Computed values

tetragonal Ti3Pt3Ge2Sn (I-4m2); HSE06; computed smallest direct gap 1.635 eV
monoclinic sodium copper silver chloride (Na2CuAg3Cl6) (C2), -3.6% biaxial strain parallel to (100); PBEsol; computed smallest direct gap 1.038 eV
monoclinic copper cadmium aluminum sulfide (CuCdAlS3) (Cm); DSH; computed smallest direct gap 2.667 eV
wurtzite magnesium selenide (P6_3mc), -0.75% biaxial strain parallel to (11-20); M06-2X; computed smallest direct gap 5.808 eV; vs experiment: unstrained MgSe (zincblende, F-43m): band gap 4.0 eV
wurtzite InP (P63mc); HSE06; computed smallest direct gap 1.438 eV; vs experiment: InP (P63mc): band gap 1.42 eV (nanostructure, 300 K, photoluminescence)
TiSiO4 (Cmmm); EV93; computed smallest direct gap 1.268 eV
Pb4SnS5 (I4/mmm); HSEsol; computed smallest direct gap 0.220 eV
orthorhombic barium lanthanum oxide (BaLa2O4) (Cmcm); vdW-DF; computed smallest direct gap 2.854 eV
orthorhombic Ga2InAsSb2 (Imm2), +3% uniaxial strain parallel to [001]; HSE06; computed smallest direct gap 0.154 eV
rhombohedral ordered ZnS0.2Se0.8 (R3m), +1.2% biaxial strain parallel to (11-20); HSE06; computed smallest direct gap 2.385 eV; vs experiment: ZnS0.2Se0.8 (P63mc): band gap 2.84 eV (nanostructure, UV-vis absorption edge)
hexagonal rubidium scandium oxide (RbScO2) (P6_3/mmc), +1% uniaxial strain parallel to [1-100]; MS0; computed smallest direct gap 4.530 eV
orthorhombic sodium diselenide (Cmce); HSE06; computed smallest direct gap 2.039 eV
tetragonal beryllium oxide (I4/m); HSE06; computed smallest direct gap 8.360 eV; vs experiment: BeO (P63mc): band gap 10.6 eV
monoclinic Rb2SiF2Cl4 (C2/m); HSE06; computed smallest direct gap 5.962 eV
zinc metagermanate ilmenite; LDA; computed smallest direct gap 2.551 eV
tetragonal AcSBr (P4/nmm), -1.2% uniaxial strain parallel to [001]; HSE06; computed smallest direct gap 4.485 eV; energy relative to the unstrained cell 1.125 meV/atom; uniaxial stress, positive in tension -0.925 GPa